CrHf4NbN6 [P-3m1], +2.4% uniaxial strain along [0001]
functional: DFT (LDA)
net magnetic moment: 0.16 μB per atom

HfO2 [Pbcn]
functional: DFT (PBE)
volume: 12.5 Å³ per atom
experiment: HfO2 (P21/c): volume 11.53 Å³/atom (diffraction)

Co3Ag3Sn2 [Pmm2]
functional: DFT (PBE)
formation energy: 0.23 eV per atom

Al4Ni3 [C2/m, #12], uniaxial strain ε = -2% along [010]
functional: DFT (PBEsol)
lattice constant a: 11.35 Å
lattice constant b: 3.764 Å
lattice constant c: 4.787 Å
density: 4.835 g/cm³
mean distance to the nearest neighbour: 2.385 Å
shortest distance from Ni to its first shell of neighbours: 2.374 Å

W3S4Se2, 2D sheet, biaxially strained in plane by +1.5%
functional: hybrid DFT (HSE06)
calculated band gap: 2.18 eV

Cd5Hg2S6Te [R3m, #160]
functional: PET-OMat-S (machine-learned potential)
remark: without LO-TO splitting
highest zone-center phonon frequency: 280 cm⁻¹

delta-Ni3Sb, uniaxial strain ε = -1% along [001]
functional: DFT (PBE)
density of states within about 0.2 eV of the Fermi level: 0.777 states/eV per atom
energy relative to the unstrained cell: 0.656 meV/atom
uniaxial stress, positive in tension: -1.377 GPa

Ta2O5 [Cmmm, #65], +2% (100) biaxial strain
functional: DFT (PBE)
calculated smallest direct gap: 2.759 eV
experiment: unstrained Ta2O5 (Amm2): band gap 4.0 eV (powder, diffuse reflectance)

PtH4 [I41md]
functional: HSE06@PBE
calculated smallest direct gap: 3.629 eV

CdHgZn2S4 [Cm], -2.4% biaxial strain in the (010) plane
functional: DFT (PBE)
hole mass (harmonic mean over directions): 0.323 m_e
energy relative to the unstrained cell: 8.302 meV/atom
mean in-plane stress, positive in tension: -2.239 GPa

FeCoNi2 [Cm], +3% biaxial strain in the (001) plane
functional: DFT (LDA)
remark: doubtful
density of states within about 0.2 eV of the Fermi level: 1.101 states/eV per atom

Mg2AsO5 [Pnnm, #58]
functional: DFT (PBEsol)
lattice constant a: 8.228 Å
lattice constant b: 8.389 Å
lattice constant c: 6.139 Å
density: 3.190 g/cm³
mean distance to the nearest neighbour: 1.808 Å
shortest distance from As to its first shell of neighbours: 1.712 Å